First-principles data

PBEsol run on Ti3MoAl8 (space group Imm2) finished: density of states within about 0.4 eV of the Fermi energy = 0.564 states/eV per atom
PBEsol run on SnSi3 (space group R3m) finished: unit-cell parameter a = 4.035 Å, unit-cell edge length c = 19.86 Å, ρ = 3.610 g/cc, average nearest-neighbor distance = 2.412 Å, shortest distance between non-H atoms = 2.345 Å
PBEsol run on HfWN2O2 (space group Pc) (remark: doubtful) finished: reciprocal of the direction-averaged inverse hole effective mass = 1.302 mₑ
PBE run on MgZnO₂ (magnesium zinc oxide) (space group Pmn2₁), (100) facet, 6.6-Å-thick slab finished: EA = 3.59 eV
PBE run on Ga2AlSb3 (space group I-4m2), (100) surface, 6.6 Å film finished: EA = 4.58 eV
PBE+D3 run on LaLuO3 (space group P3m1) finished: theoretical minimum direct band gap = 4.426 eV [expt.: LaLuO3 (Pnma): optical gap 5.6 eV (at an unstated temperature, on a single crystal)]
MACE-MPA-0 (machine-learned potential) run on TaWMo intermetallic (space group I4mm), (110) facet, 11.2-Å-thick slab finished: surface formation energy = 2.96 J/m^2
LDA run on InGaO₃ (indium gallium oxide) (space group R3c), neutral In_{Ga}, relative to the pure elements, supercell of 40 atoms (remark: doubtful: it includes the strain energy of another functional's geometry) finished: energy of formation = 0.92 eV
PBE+D3(BJ) run on SnGe₃ (tin germanide) (space group P3m1) finished: density of states within about 0.4 eV of the Fermi energy = 0.109 states/eV per atom
PBEsol run on InGa₄AlN₆ (indium gallium aluminum nitride) (space group P3m1) finished: VRH shear modulus G = 94.74 GPa, VRH Young's modulus = 241.3 GPa, single-crystal elastic constant C11 = 312.9 GPa, single-crystal elastic constant C12 = 118.4 GPa
PW91 run on WSTe (space group P3̄m1), ultrathin sheet, 3 monolayers finished: theoretical minimum direct band gap = 1.502 eV
MACE-MPA-0 (machine-learned potential) run on ZrS₂ (zirconium sulfide) (space group P2₁/c), (010) facet, 12.7-Å-thick slab finished: surface formation energy = 0.82 J/m^2